First-principles data

When β-Sn (I41/amd) is calculated with PET-OMAD-S (machine-learned potential), the cell volume per atom is 27 Å³ per atom. In experiments on it, the volume is 27.06 Å³/atom (298 K, diffraction). When C4H12F2CuN20 (#104) is calculated with HSE06+D3(BJ), the cell volume per atom is 9 Å³ per atom. We ran DFT-HSE06 on AlAsGa2In2P4 (#8) (+2.4% uniaxial strain parallel to [100]) and found that its cell volume per atom is 23 Å³ per atom. We ran DFT-r2SCAN on AgCdY10 (#47) and found that its cell volume per atom is 31 Å³ per atom.